When unstrained RbAg3Te2 (C2/m) is measured, the volume is 28.47 Å³/atom (diffraction). MACE-MPA-0 (machine-learned potential) gives RbAg3Te2 (P-3m1) (-0.8% biaxial strain in the (0001) plane) (remark: doubtful: it relaxed to a cell whose proportions differ from the given one's by over 8%) an atomic volume of 38.0 A^3/atom. HSE06+D3(BJ) predicts that TiSnPtS6 (R3) has an atomic volume of 19.5 A^3/atom. r2SCAN+D3(BJ)-ATM gives LuGaTe3 (Cmc21) an atomic volume of 33.1 A^3/atom. PET-OMat-S (machine-learned potential) gives TaTi3Mo4 (Pmmm) an atomic volume of 16.1 A^3/atom.